Calculations on In2AlN3 (space group P-3m1) (-1.2% uniaxial strain along [11-20]) with PBEsol yield a lattice constant a of 3.149 Å, a c of 15.62 Å, a crystal density of 7.457 g/cm3, an average nearest-neighbor distance of 2.202 Å, a smallest first-neighbour distance of nitrogen of 2.101 Å and a first-shell N bond distance (max.) of 2.319 Å.

Experimentally, unstrained TiS (P-6m2) has a = 3.287, c = 3.21 Å (powder). Experimentally, unstrained TiS (P63/mmc) has a density of 4.46 g/cm³. With PBEsol, we obtain for titanium monosulfide (space group P-6m2) (+2% uniaxial strain along [0001]) a lattice constant a of 3.203 Å, a c of 3.250 Å, a crystal density of 4.597 g/cm3, an average nearest-neighbor distance of 2.462 Å, a smallest first-neighbour distance of sulfur of 2.462 Å and a first-shell S bond distance (max.) of 2.462 Å.

With PBE, we obtain for ZrTi2V2N5 (space group Immm) a lattice constant a of 3.031 Å, a b of 4.305 Å, a c of 15.05 Å, a crystal density of 6.068 g/cm3, an average nearest-neighbor distance of 2.094 Å and a smallest first-neighbour distance of titanium of 2.077 Å.

Calculations on NiBi2VO6 (space group R3) with PBE+U yield a lattice constant a of 5.611 Å and a c of 13.86 Å.

When KAg3Se2 (C2/m) is measured, a = 16.61, b = 4.384, c = 8.759 Å (crystal structure determination, on the paper's own axes). Calculations on KAg3Se2 (space group C2/m) with PBEsol yield a lattice constant a of 16.28 Å, a b of 4.297 Å, a c of 8.717 Å, a crystal density of 6.245 g/cm3, an average nearest-neighbor distance of 2.725 Å and an interaxial angle β in the conventional cell of 114.8 degrees.

With PBE+D3(BJ), we obtain for ordered W0.25Mo0.75SSe (space group P3m1) (-2.4% biaxial strain in the (0001) plane) a lattice constant a of 3.135 Å, a c of 25.08 Å, a crystal density of 7.123 g/cm3, an average nearest-neighbor distance of 2.442 Å, a smallest first-neighbour distance of molybdenum of 2.388 Å and a first-shell Mo bond distance (max.) of 2.511 Å.

Calculations on PHF2 (space group P212121) (-2.25% biaxial strain in the (001) plane) with r2SCAN+D3(BJ) yield a lattice constant a of 4.170 Å, a b of 5.961 Å, a c of 7.554 Å, a crystal density of 2.476 g/cm3, an average nearest-neighbor distance of 1.506 Å and a smallest first-neighbour distance of fluorine of 1.598 Å.

With PBEsol, we obtain for a 2D form of PbBi2Se4 a lattice constant a of 4.159 Å, an average nearest-neighbor distance of 2.922 Å and a vertical height h between the lowest and highest atoms of 10.54 Å.

With r2SCAN+D3(BJ), we obtain for TiReSe3Te (space group P3m1) (at 6 GPa) a lattice constant a of 3.412 Å, a c of 12.15 Å, a crystal density of 8.115 g/cm3 and an average nearest-neighbor distance of 2.534 Å.

Calculations on ordered Mg0.2Zn0.8O (space group Cm) (-3.6% biaxial strain in the (100) plane) with PBE yield a lattice constant a of 10.86 Å, a b of 3.158 Å, a c of 7.714 Å, a crystal density of 5.102 g/cm3, an average nearest-neighbor distance of 1.973 Å and a smallest first-neighbour distance of zinc of 1.978 Å.

Calculations on ordered InAs0.5Sb0.5 (space group P-4m2) with PBEsol yield a lattice constant a of 5.577 Å, a c of 3.133 Å, a crystal density of 7.264 g/cm3 and an average nearest-neighbor distance of 2.872 Å.

With PBE+U, we obtain for Cr2S2O9 (space group Fdd2) a lattice constant a of 7.114 Å, a b of 28.26 Å and a c of 7.075 Å.

Calculations on Mn3Co3AsSbP (space group P-6) (at 5 GPa) with PBE yield a lattice constant a of 6.107 Å, a c of 3.563 Å, a crystal density of 8.214 g/cm3, an average nearest-neighbor distance of 2.321 Å, a smallest first-neighbour distance of manganese of 2.430 Å and a first-shell Mn bond distance (max.) of 3.058 Å.

Calculations on In2AlSb3 (space group I-4m2) (-0.5% biaxial strain in the (001) plane) with r2SCAN yield a lattice constant a of 4.524 Å, a c of 19.37 Å, a crystal density of 5.209 g/cm3, an average nearest-neighbor distance of 2.758 Å, a smallest first-neighbour distance of aluminum of 2.701 Å and a first-shell Al bond distance (max.) of 2.701 Å.

Calculations on Eu3GaO (space group Pm-3m) (+3% uniaxial strain along [111]) with PBE yield a lattice constant a of 4.976 Å, a crystal density of 7.305 g/cm3, an average nearest-neighbor distance of 2.685 Å, a smallest first-neighbour distance of europium of 2.488 Å, a first-shell Eu bond distance (max.) of 2.488 Å and an average transverse strain of -0.757 %.

With PBEsol, we obtain for CaSn3Se2S2 (space group P4/mmm) (+2% biaxial strain in the (001) plane) a lattice constant a of 5.950 Å, a c of 5.810 Å, a crystal density of 4.991 g/cm3, an average nearest-neighbor distance of 2.905 Å, a smallest first-neighbour distance of calcium of 2.905 Å and a first-shell Ca bond distance (max.) of 2.975 Å.

With PBE, we obtain for ordered CoGe0.25Si0.75 (space group P21) (at 10 GPa) a lattice constant a of 6.228 Å, a b of 4.417 Å, a c of 6.264 Å, a crystal density of 7.567 g/cm3 and an average nearest-neighbor distance of 2.306 Å.

Calculations on PtCu3Sn4 (space group P2/m) (-2% biaxial strain in the (010) plane) with PBE yield a lattice constant a of 5.115 Å, a b of 4.316 Å, a c of 7.047 Å, a crystal density of 9.184 g/cm3, an average nearest-neighbor distance of 2.633 Å and a smallest first-neighbour distance of tin of 2.699 Å.

With PBE, we obtain for VNbO4 (space group Pmmm) (+0.5% biaxial strain in the (001) plane) a lattice constant a of 2.991 Å, a b of 6.723 Å, a c of 6.715 Å, a crystal density of 5.112 g/cm3, an average nearest-neighbor distance of 1.997 Å and a smallest first-neighbour distance of oxygen of 1.989 Å.

Calculations on Sn2AsBr (space group Amm2) with rev-vdW-DF2 yield a lattice constant a of 4.255 Å, a b of 4.342 Å, a c of 12.02 Å, a crystal density of 5.866 g/cm3, an average nearest-neighbor distance of 2.846 Å and a smallest first-neighbour distance of arsenic of 2.639 Å.

Calculations on ScIn2AlO6 (space group R3) (at 5 GPa) with PBEsol yield a lattice constant a of 5.240 Å, a c of 13.88 Å, a crystal density of 5.999 g/cm3, an average nearest-neighbor distance of 1.972 Å, a smallest first-neighbour distance of oxygen of 1.900 Å and a first-shell O bond distance (max.) of 2.255 Å.

With rev-vdW-DF2, we obtain for InB5As6 (space group Amm2) a lattice constant a of 7.224 Å, a b of 3.489 Å, a c of 18.89 Å, a crystal density of 4.312 g/cm3, an average nearest-neighbor distance of 2.008 Å and a smallest first-neighbour distance of arsenic of 1.872 Å.

Experiment gives unstrained GaN (P63mc) a = 3.18, c = 5.17 Å and a density of 6.09 g/cm³ (298 K). With PBEsol, we obtain for wurtzite gallium nitride (space group P63mc) (+2.4% uniaxial strain along [1-100]) a lattice constant a of 3.233 Å, a c of 5.163 Å, a crystal density of 6.045 g/cm3, an average nearest-neighbor distance of 1.952 Å, a smallest first-neighbour distance of gallium of 1.952 Å and a first-shell Ga bond distance (max.) of 1.963 Å.

With PBE, we obtain for DyY3Fe4Si4 (space group P4mm) a lattice constant a of 4.035 Å and a c of 13.03 Å.

With PBE, we obtain for PbHgSe2 (space group R-3m) (at 3 GPa) a lattice constant a of 4.206 Å, a c of 20.15 Å, a crystal density of 9.128 g/cm3, an average nearest-neighbor distance of 2.919 Å, a smallest first-neighbour distance of mercury of 2.884 Å and a first-shell Hg bond distance (max.) of 2.884 Å.

With PBEsol, we obtain for Ag7AuIn4 (space group P-6m2) (at 8 GPa) a lattice constant a of 4.624 Å, a c of 11.19 Å, a crystal density of 11.31 g/cm3, an average nearest-neighbor distance of 2.708 Å and a mean distance between the Ag site and its first-shell neighbors of 2.945 Å.

Calculations on ordered In0.5Al0.5GaO3 (space group Cm) (+3.6% uniaxial strain along [100]) with r2SCAN yield a lattice constant a of 11.85 Å, a b of 3.045 Å, a c of 6.225 Å, a crystal density of 5.804 g/cm3, an average nearest-neighbor distance of 1.889 Å and a smallest first-neighbour distance of indium of 1.995 Å.

With PBEsol, we obtain for NaGdSSe (space group R3m) a lattice constant a of 4.054 Å, a c of 20.19 Å, a crystal density of 5.049 g/cm3, an average nearest-neighbor distance of 2.829 Å, a smallest first-neighbour distance of sodium of 2.944 Å and a first-shell Na bond distance (max.) of 2.980 Å.

With PBEsol, we obtain for Ti5CN4 (space group R-3m) (+1% biaxial strain in the (0001) plane) a lattice constant a of 3.017 Å, a c of 36.31 Å, a crystal density of 5.351 g/cm3, an average nearest-neighbor distance of 2.115 Å, a smallest first-neighbour distance of nitrogen of 2.111 Å and a first-shell N bond distance (max.) of 2.143 Å.

With PBEsol, we obtain for TiSiC2 (space group P63mc) (-1.6% uniaxial strain along [0001]) a lattice constant a of 3.241 Å, a c of 10.12 Å, a crystal density of 3.606 g/cm3, an average nearest-neighbor distance of 1.910 Å, a smallest first-neighbour distance of carbon of 1.871 Å and a first-shell C bond distance (max.) of 2.098 Å.

With PBE, we obtain for V3Fe3Sn2 (space group P-6m2) (+1.5% uniaxial strain along [0001]) a lattice constant a of 5.534 Å, a c of 4.472 Å, a crystal density of 7.811 g/cm3, an average nearest-neighbor distance of 2.557 Å, a smallest first-neighbour distance of iron of 2.475 Å and a first-shell Fe bond distance (max.) of 3.058 Å.

With PBE, we obtain for Ho3Fe6Sn5 (space group Immm) a lattice constant a of 4.335 Å, a b of 10.05 Å and a c of 12.34 Å.